{"formula": "tetragonal ScZrSi2Se2", "sg": "No. 99", "xc": "a learned potential, on a structure that the potential relaxed and DFT didn't", "volume after relaxation with a machine-learning interatomic potential instead of DFT [Å3/atom]": 18.12, "energy of formation ΔE_f from a machine-learned interatomic potential at the geometry optimized with that potential rather than DFT [eV atom⁻¹]": -1.199, "ΔE_MLIP vs. competing phases (MLIP-relaxed, not DFT-relaxed) [meV atom⁻¹]": 85}
{"formula": "cubic LuCo2Sn", "sg": "No. 225", "xc": "a learned potential, on a structure that the potential relaxed and DFT didn't", "volume after relaxation with a machine-learning interatomic potential instead of DFT [Å3/atom]": 15.70, "energy of formation ΔE_f from a machine-learned interatomic potential at the geometry optimized with that potential rather than DFT [eV atom⁻¹]": -0.363, "ΔE_MLIP vs. competing phases (MLIP-relaxed, not DFT-relaxed) [meV atom⁻¹]": 53}
{"formula": "rhombohedral Hf3Sb2N2", "sg": "No. 166", "xc": "a learned potential, on a structure that the potential relaxed and DFT didn't", "volume after relaxation with a machine-learning interatomic potential instead of DFT [Å3/atom]": 17.40, "energy of formation ΔE_f from a machine-learned interatomic potential at the geometry optimized with that potential rather than DFT [eV atom⁻¹]": -1.179, "ΔE_MLIP vs. competing phases (MLIP-relaxed, not DFT-relaxed) [meV atom⁻¹]": 149}
{"formula": "MgPd2Ga2", "sg": "P4/mbm", "xc": "a learned potential, on a structure that the potential relaxed and DFT didn't", "volume after relaxation with a machine-learning interatomic potential instead of DFT [Å3/atom]": 15.64, "energy of formation ΔE_f from a machine-learned interatomic potential at the geometry optimized with that potential rather than DFT [eV atom⁻¹]": -0.618, "ΔE_MLIP vs. competing phases (MLIP-relaxed, not DFT-relaxed) [meV atom⁻¹]": 54}
{"formula": "CsTi15AlSn4Bi4", "sg": "P-6m2", "xc": "a learned potential, on a structure that the potential relaxed and DFT didn't", "volume after relaxation with a machine-learning interatomic potential instead of DFT [Å3/atom]": 21.78, "energy of formation ΔE_f from a machine-learned interatomic potential at the geometry optimized with that potential rather than DFT [eV atom⁻¹]": -0.315, "ΔE_MLIP vs. competing phases (MLIP-relaxed, not DFT-relaxed) [meV atom⁻¹]": 47}
{"formula": "Y3Ir8Sn", "sg": "P63/mmc", "xc": "a learned potential, on a structure that the potential relaxed and DFT didn't", "volume after relaxation with a machine-learning interatomic potential instead of DFT [Å3/atom]": 17.72, "energy of formation ΔE_f from a machine-learned interatomic potential at the geometry optimized with that potential rather than DFT [eV atom⁻¹]": -0.591, "ΔE_MLIP vs. competing phases (MLIP-relaxed, not DFT-relaxed) [meV atom⁻¹]": 80}
{"formula": "tetragonal Zr2RhCuGe2", "sg": "No. 122", "xc": "a learned potential, on a structure that the potential relaxed and DFT didn't", "volume after relaxation with a machine-learning interatomic potential instead of DFT [Å3/atom]": 17.99, "energy of formation ΔE_f from a machine-learned interatomic potential at the geometry optimized with that potential rather than DFT [eV atom⁻¹]": -0.668, "ΔE_MLIP vs. competing phases (MLIP-relaxed, not DFT-relaxed) [meV atom⁻¹]": 161}
{"formula": "orthorhombic sodium cuprate(III) (NaCuO2)", "sg": "No. 58", "xc": "a learned potential, on a structure that the potential relaxed and DFT didn't", "volume after relaxation with a machine-learning interatomic potential instead of DFT [Å3/atom]": 11.23, "energy of formation ΔE_f from a machine-learned interatomic potential at the geometry optimized with that potential rather than DFT [eV atom⁻¹]": -1.110, "ΔE_MLIP vs. competing phases (MLIP-relaxed, not DFT-relaxed) [meV atom⁻¹]": 30, "lab value": "NaCuO2 (C2/m): volume 11.45 Å³/atom (diffraction)"}
{"formula": "monoclinic GePSe3", "sg": "No. 14", "xc": "a learned potential, on a structure that the potential relaxed and DFT didn't", "volume after relaxation with a machine-learning interatomic potential instead of DFT [Å3/atom]": 24.48, "energy of formation ΔE_f from a machine-learned interatomic potential at the geometry optimized with that potential rather than DFT [eV atom⁻¹]": -0.164, "ΔE_MLIP vs. competing phases (MLIP-relaxed, not DFT-relaxed) [meV atom⁻¹]": 68}
{"formula": "PdPtIn2", "sg": "Cmcm", "xc": "a learned potential, on a structure that the potential relaxed and DFT didn't", "volume after relaxation with a machine-learning interatomic potential instead of DFT [Å3/atom]": 17.77, "energy of formation ΔE_f from a machine-learned interatomic potential at the geometry optimized with that potential rather than DFT [eV atom⁻¹]": -0.534, "ΔE_MLIP vs. competing phases (MLIP-relaxed, not DFT-relaxed) [meV atom⁻¹]": 47}
{"formula": "hexagonal HfGa3", "sg": "No. 194", "xc": "a learned potential, on a structure that the potential relaxed and DFT didn't", "volume after relaxation with a machine-learning interatomic potential instead of DFT [Å3/atom]": 17.16, "energy of formation ΔE_f from a machine-learned interatomic potential at the geometry optimized with that potential rather than DFT [eV atom⁻¹]": -0.353, "ΔE_MLIP vs. competing phases (MLIP-relaxed, not DFT-relaxed) [meV atom⁻¹]": 103, "lab value": "HfGa3 (I4/mmm): volume 17.01 Å³/atom (diffraction), formation enthalpy -169 kJ/mol, or -0.439 eV per atom (give or take 0.028, by direct synthesis calorimetry)"}
{"formula": "rhombohedral Zr2CoB3", "sg": "No. 148", "xc": "a learned potential, on a structure that the potential relaxed and DFT didn't", "volume after relaxation with a machine-learning interatomic potential instead of DFT [Å3/atom]": 11.40, "energy of formation ΔE_f from a machine-learned interatomic potential at the geometry optimized with that potential rather than DFT [eV atom⁻¹]": -0.694, "ΔE_MLIP vs. competing phases (MLIP-relaxed, not DFT-relaxed) [meV atom⁻¹]": 191}
{"formula": "Na2Mg2OS2", "sg": "I4/mmm", "xc": "a learned potential, on a structure that the potential relaxed and DFT didn't", "volume after relaxation with a machine-learning interatomic potential instead of DFT [Å3/atom]": 16.29, "energy of formation ΔE_f from a machine-learned interatomic potential at the geometry optimized with that potential rather than DFT [eV atom⁻¹]": -1.896, "ΔE_MLIP vs. competing phases (MLIP-relaxed, not DFT-relaxed) [meV atom⁻¹]": 44}
{"formula": "trigonal CsHf9N12", "sg": "No. 157", "xc": "a learned potential, on a structure that the potential relaxed and DFT didn't", "volume after relaxation with a machine-learning interatomic potential instead of DFT [Å3/atom]": 15.82, "energy of formation ΔE_f from a machine-learned interatomic potential at the geometry optimized with that potential rather than DFT [eV atom⁻¹]": -1.637, "ΔE_MLIP vs. competing phases (MLIP-relaxed, not DFT-relaxed) [meV atom⁻¹]": 70}
{"formula": "triclinic Mg2WN3", "sg": "No. 2", "xc": "a learned potential, on a structure that the potential relaxed and DFT didn't", "volume after relaxation with a machine-learning interatomic potential instead of DFT [Å3/atom]": 9.92, "energy of formation ΔE_f from a machine-learned interatomic potential at the geometry optimized with that potential rather than DFT [eV atom⁻¹]": -0.778, "ΔE_MLIP vs. competing phases (MLIP-relaxed, not DFT-relaxed) [meV atom⁻¹]": 168}
{"formula": "monoclinic Ta5C3N", "sg": "No. 8", "xc": "a learned potential, on a structure that the potential relaxed and DFT didn't", "volume after relaxation with a machine-learning interatomic potential instead of DFT [Å3/atom]": 11.84, "energy of formation ΔE_f from a machine-learned interatomic potential at the geometry optimized with that potential rather than DFT [eV atom⁻¹]": -0.798, "ΔE_MLIP vs. competing phases (MLIP-relaxed, not DFT-relaxed) [meV atom⁻¹]": 68}
{"formula": "Co15Ge14B", "sg": "P1", "xc": "a learned potential, on a structure that the potential relaxed and DFT didn't", "volume after relaxation with a machine-learning interatomic potential instead of DFT [Å3/atom]": 13.30, "energy of formation ΔE_f from a machine-learned interatomic potential at the geometry optimized with that potential rather than DFT [eV atom⁻¹]": -0.175, "ΔE_MLIP vs. competing phases (MLIP-relaxed, not DFT-relaxed) [meV atom⁻¹]": 59}
{"formula": "Hf2SbN4", "sg": "Fd-3m", "xc": "a learned potential, on a structure that the potential relaxed and DFT didn't", "volume after relaxation with a machine-learning interatomic potential instead of DFT [Å3/atom]": 13.31, "energy of formation ΔE_f from a machine-learned interatomic potential at the geometry optimized with that potential rather than DFT [eV atom⁻¹]": -0.954, "ΔE_MLIP vs. competing phases (MLIP-relaxed, not DFT-relaxed) [meV atom⁻¹]": 246}
{"formula": "Y4Hf6C8Bi", "sg": "P2/m", "xc": "a learned potential, on a structure that the potential relaxed and DFT didn't", "volume after relaxation with a machine-learning interatomic potential instead of DFT [Å3/atom]": 16.27, "energy of formation ΔE_f from a machine-learned interatomic potential at the geometry optimized with that potential rather than DFT [eV atom⁻¹]": -0.865, "ΔE_MLIP vs. competing phases (MLIP-relaxed, not DFT-relaxed) [meV atom⁻¹]": 69}
{"formula": "trigonal Na3Sr24Ca46P47", "sg": "No. 157", "xc": "a learned potential, on a structure that the potential relaxed and DFT didn't", "volume after relaxation with a machine-learning interatomic potential instead of DFT [Å3/atom]": 28.31, "energy of formation ΔE_f from a machine-learned interatomic potential at the geometry optimized with that potential rather than DFT [eV atom⁻¹]": -1.235, "ΔE_MLIP vs. competing phases (MLIP-relaxed, not DFT-relaxed) [meV atom⁻¹]": 28}
{"formula": "hexagonal Pt6Zn2InSi8", "sg": "No. 187", "xc": "a learned potential, on a structure that the potential relaxed and DFT didn't", "volume after relaxation with a machine-learning interatomic potential instead of DFT [Å3/atom]": 16.30, "energy of formation ΔE_f from a machine-learned interatomic potential at the geometry optimized with that potential rather than DFT [eV atom⁻¹]": -0.437, "ΔE_MLIP vs. competing phases (MLIP-relaxed, not DFT-relaxed) [meV atom⁻¹]": 58}
{"formula": "Sr2La5Al2N7", "sg": "I4/mmm", "xc": "a learned potential, on a structure that the potential relaxed and DFT didn't", "volume after relaxation with a machine-learning interatomic potential instead of DFT [Å3/atom]": 18.41, "energy of formation ΔE_f from a machine-learned interatomic potential at the geometry optimized with that potential rather than DFT [eV atom⁻¹]": -1.177, "ΔE_MLIP vs. competing phases (MLIP-relaxed, not DFT-relaxed) [meV atom⁻¹]": 138}
{"formula": "monoclinic Ag4Bi7As8", "sg": "No. 11", "xc": "a learned potential, on a structure that the potential relaxed and DFT didn't", "volume after relaxation with a machine-learning interatomic potential instead of DFT [Å3/atom]": 24.90, "energy of formation ΔE_f from a machine-learned interatomic potential at the geometry optimized with that potential rather than DFT [eV atom⁻¹]": 0.060, "ΔE_MLIP vs. competing phases (MLIP-relaxed, not DFT-relaxed) [meV atom⁻¹]": 60}
{"formula": "tetragonal Mg4TiO5", "sg": "No. 139", "xc": "a learned potential, on a structure that the potential relaxed and DFT didn't", "volume after relaxation with a machine-learning interatomic potential instead of DFT [Å3/atom]": 9.40, "energy of formation ΔE_f from a machine-learned interatomic potential at the geometry optimized with that potential rather than DFT [eV atom⁻¹]": -2.938, "ΔE_MLIP vs. competing phases (MLIP-relaxed, not DFT-relaxed) [meV atom⁻¹]": 113}